ScGe2 (space group Fddd) / r2SCAN meta-GGA / atomic volume 18.3 Å^3/atom
TiNbO3(PO4) (space group P1) / r2SCAN meta-GGA / atomic volume 11.5 Å^3/atom
monoclinic NiLuO3 / r2SCAN+U / atomic volume 10.3 Å^3/atom; vs observed: volume = 10.31 Å³/atom (diffraction)
LaRhSn (space group P-62m) / r2SCAN meta-GGA / atomic volume 23.0 Å^3/atom
Ba4NaB3N6 (space group Im-3m) / r2SCAN+rVV10 / atomic volume 17.4 Å^3/atom; vs observed: volume = 17.72 Å³/atom (diffraction)
KSr2Cr4P4 (space group P4/nmm) / r2SCAN+rVV10 / atomic volume 22.5 Å^3/atom
LiSbSeS (space group Cc) / r2SCAN+rVV10 / atomic volume 22.4 Å^3/atom
Cu2MgSiTe4 (space group Pc) / r2SCAN+rVV10 / atomic volume 27.4 Å^3/atom